LaYPd₂In₄ [Amm2, orthorhombic]
functional: r2SCAN+D3(BJ)-ATM
remark: doubtful: it includes the strain energy of another functional's geometry
E_form: -0.77 eV atom⁻¹

ordered Cd₀.₈Hg₀.₂S₀.₆Se₀.₄ (010) [R3m, rhombohedral], t_film = 8.4 Å
functional: HSE06
IP: 6.39 eV

La₂Sc₄As₂S [Cm, monoclinic]
functional: r2SCAN
average distance d_avg from Sc to the 2 nearest atoms: 2.681 Å
average distance d_avg from La to the 2 nearest atoms: 2.990 Å

Hg4TeSO8 [P2]
functional: r2SCAN+D3(BJ)
average distance d_avg from S to the 4 nearest atoms: 1.484 Å
average distance d_avg from Te to the 4 nearest atoms: 1.829 Å

NbPd2 [Immm], (010) surface, 7.8 Å film
functional: r2SCAN
γ_surf: 2.47 J m⁻²

PbHfO₃ (110) [C2/m, monoclinic], t_film = 7.5 Å
functional: r2SCAN+rVV10
electron affinity: 2.18 eV

ordered AlP₀.₃₇₅As₀.₅Sb₀.₁₂₅ [Pm, monoclinic], neutral point defect V_As (site 3 of 4), vs. pure elements, 64 atoms/cell
functional: PBEsol
formation energy E_f: 3.62 eV

YPt2Ge [P63/mmc], neutral Pt vacancy, 32-atom cell
functional: r2SCAN+SOC
density of states N(E) averaged over approximately EF ± 0.4 eV: 0.394 states/eV per atom

Ga₂Te₅ [Cmc2₁, orthorhombic]
functional: evGW0@r2SCAN
calculated band-gap energy: 1.40 eV
experimental value: Ga2Te5 (I4/m): smallest direct gap = 1.36 eV (film, optical absorption corrected for scattering)

MgMoPd₆ [P4/mmm, tetragonal], point defect Cu_Pd (next to 4 Mo and 8 Pd), on 1 of 24 sublattice sites
functional: BEEF-vdW
density of states N(E) averaged over approximately EF ± 0.4 eV: 0.617 states/eV per atom
net magnetic moment of the simulation cell (spin only): 0.003 Bohr magnetons
largest atomic spin magnetic moment: 0.000 Bohr magnetons

TaCrAlC (101̄0) [P6₃mc, hexagonal], t_film = 12.9 Å
functional: mBEEF
density of states N(E) averaged over approximately EF ± 0.2 eV: 0.434 states/eV per atom
spin polarisation near the Fermi level: 15.29 %
largest atomic spin magnetic moment: 3.170 Bohr magnetons

VMoNbS₆ [Cm, monoclinic], isolated sheet, thickness 1 layer
functional: r2SCAN+D3(BJ)
E_form: -1.05 eV atom⁻¹

L21 TiCo₂Al, point defect Ir_Co, on 1 of 16 sublattice sites
functional: PBEsol
substitutional energy: -0.62 eV

ordered Hf₀.₂₅Zr₀.₇₅S₀.₂₅Te₁.₇₅ [P3m1, trigonal], point defect Ti_Hf, on 1 of 4 sublattice sites
functional: r2SCAN+D3(BJ)-ATM
substitutional energy: 0.56 eV

Li₈PtO₆ [R3̄, rhombohedral], point defect Mn_Li (12-fold site), with 6.25% manganese
functional: TPSS
calculated largest gap near EF: 1.590 eV
calculated electronic gap between occupied and empty levels: 1.590 eV

Hf4PtPd [P4/mmm], Zn substituting for Pt, 1 in 4
functional: HISS
density of states N(E) averaged over approximately EF ± 0.4 eV: 0.495 states/eV per atom

RhNiP (101̄0) [P6̄2m, hexagonal], t_film = 15.3 Å
functional: PBEsol
density of states N(E) averaged over approximately EF ± 0.2 eV: 0.567 states/eV per atom

Cd4ZnSSe4 [R3m], (11-20) surface, 8.4 Å film
functional: r2SCAN+D3(BJ)
electron affinity: 4.12 eV

LuB₁₂ (001) [Fm3̄m, cubic], t_film = 11.1 Å
functional: PBEsol
calculated band-gap energy: 0.00 eV
experimental value: bulk LuB12 (Fm-3m): band gap = 0 eV (a metal, no gap)

BaZn2Al [R-3m], neutral Al-on-Zn antisite, 32-atom cell
functional: r2SCAN+rVV10+SOC
density of states N(E) averaged over approximately EF ± 0.4 eV: 0.584 states/eV per atom

CdSnAsSb [R3m, rhombohedral], point defect Li_Cd, on 1 of 7 sublattice sites
functional: LDA
density of states N(E) averaged over approximately EF ± 0.4 eV: 0.219 states/eV per atom

YPtPdIn (110) [F4̄3m, cubic], t_film = 9.5 Å
functional: TM
remark: doubtful: it includes the strain energy of another functional's geometry
γ_surf: 1.32 J m⁻²

NiPtCu₁₂ [P1̄, triclinic]
functional: r2SCAN+rVV10
remark: doubtful: it includes the strain energy of another functional's geometry
E_form: -0.03 eV atom⁻¹

CaNi8 [I4/mmm]
functional: HSE06
largest atomic spin magnetic moment: 0.811 Bohr magnetons

Ca2VMnO7 [Cm], neutral O vacancy (site 2 of 5), 33-atom cell
functional: PBEsol+U
net magnetic moment of the simulation cell (spin only): 8 Bohr magnetons
largest atomic spin magnetic moment: 2.863 Bohr magnetons

ordered Mg₀.₅Cd₀.₅S₀.₂₅Te₀.₇₅ (010) [Cm, monoclinic], t_film = 4.4 Å
functional: r2SCAN
IP: 6.08 eV

Rb2NaAs [P63/mmc], (11-20) surface, 10.8 Å film
functional: r2SCAN
γ_surf: 0.30 J m⁻²

ordered LiBa₀.₅Ca₀.₅P (112̄0) [P3̄m1, trigonal], t_film = 8.8 Å
functional: HSE06
calculated Eg^dir: 1.690 eV

HfMoSi [P31m], Ta substituting for Mo, 1 in 9
functional: PBEsol
density of states N(E) averaged over approximately EF ± 0.4 eV: 0.832 states/eV per atom

CuAl2O4 [I41/amd], Cd substituting for Cu, 1 in 4
functional: PBEsol
density of states N(E) averaged over approximately EF ± 0.4 eV: 0.381 states/eV per atom
spin polarisation near the Fermi level: -73.84 %
net magnetic moment of the simulation cell (spin only): 3 Bohr magnetons
largest atomic spin magnetic moment: 0.667 Bohr magnetons

CoNiCuAl₂ [P3m1, trigonal], point defect Au_Cu, on 1 of 6 sublattice sites
functional: SCAN+rVV10
remark: doubtful: it includes the strain energy of another functional's geometry
substitutional energy: -0.57 eV

La2PdPtSi2 [Pc]
functional: PBEsol
E_form: -1.05 eV atom⁻¹